{"compound": "BaSr3S4", "space_group": "Cmmm", "method": "r2SCAN", "remark": "without LO-TO splitting", "top zone-centre optical mode [cm⁻¹]": 254}
{"compound": "alpha-Ti", "system": "+1.5% shear strain between [11-20] and [1-100]", "method": "GFN1-xTB (tight binding)", "remark": "without LO-TO splitting", "top zone-centre optical mode [cm⁻¹]": 303}
{"compound": "MgSnO2", "space_group": "I4mm", "system": "+1% biaxial strain in the (100) plane, other dimensions held", "method": "r2SCAN+D3(BJ)", "remark": "without LO-TO splitting", "top zone-centre optical mode [cm⁻¹]": 581}
{"compound": "zinc-blende SiGe", "space_group": "F-43m", "system": "+1.2% biaxial strain in the (110) plane", "method": "r2SCAN", "remark": "without LO-TO splitting", "top zone-centre optical mode [cm⁻¹]": 412, "measured": "Si0.5Ge0.5 (diamond-type random alloy, Fd-3m): highest zone-centre phonon 490 cm⁻¹ (film, 300 K, Raman scattering)"}
{"compound": "Ti2PtAg", "space_group": "P4/mmm, #123", "method": "MACE-MPA-0 (machine-learned potential)", "remark": "without LO-TO splitting", "top zone-centre optical mode [cm⁻¹]": 226}
{"compound": "gamma-TiAl", "space_group": "P4/mmm, #123", "method": "HSE06", "remark": "without LO-TO splitting", "top zone-centre optical mode [cm⁻¹]": 298}
{"compound": "Ba2AuAs", "space_group": "Fm-3m", "system": "on the lattice of Ba2AuSb", "method": "PBEsol+D3(BJ)", "remark": "without LO-TO splitting", "top zone-centre optical mode [cm⁻¹]": 96}
{"compound": "Cu2Te2S", "space_group": "C2/m, #12", "system": "-1.5% biaxial strain in the (001) plane", "method": "PBEsol", "remark": "without LO-TO splitting", "top zone-centre optical mode [cm⁻¹]": 316}
{"compound": "Ti2FeIr2NiAl2", "space_group": "P-4m2", "method": "r2SCAN", "remark": "without LO-TO splitting", "top zone-centre optical mode [cm⁻¹]": 410}
{"compound": "BaSb", "space_group": "P-6m2, #187", "method": "r2SCAN", "remark": "without LO-TO splitting", "top zone-centre optical mode [cm⁻¹]": 140}
{"compound": "Ta6C5", "space_group": "C2/m, #12", "method": "PBEsol", "remark": "without LO-TO splitting", "top zone-centre optical mode [cm⁻¹]": 732}
{"compound": "In3GaAs3Sb", "space_group": "Pm, #6", "method": "PBEsol", "remark": "without LO-TO splitting", "top zone-centre optical mode [cm⁻¹]": 223}
{"compound": "Ca4Po3Te", "space_group": "Pm-3m, #221", "system": "+3.6% biaxial strain in the (001) plane", "method": "r2SCAN", "remark": "without LO-TO splitting", "top zone-centre optical mode [cm⁻¹]": 170}
{"compound": "GeSi8C", "space_group": "R3m, #160", "system": "at 16 GPa", "method": "MACE-MPA-0 (machine-learned potential)", "remark": "without LO-TO splitting", "top zone-centre optical mode [cm⁻¹]": 724}
{"compound": "Pd3CuGa2", "space_group": "P4/mmm", "method": "MACE-MPA-0 (machine-learned potential)", "remark": "without LO-TO splitting", "top zone-centre optical mode [cm⁻¹]": 179}
{"compound": "YScAg2", "space_group": "Fm-3m", "method": "PBEsol", "remark": "without LO-TO splitting", "top zone-centre optical mode [cm⁻¹]": 180}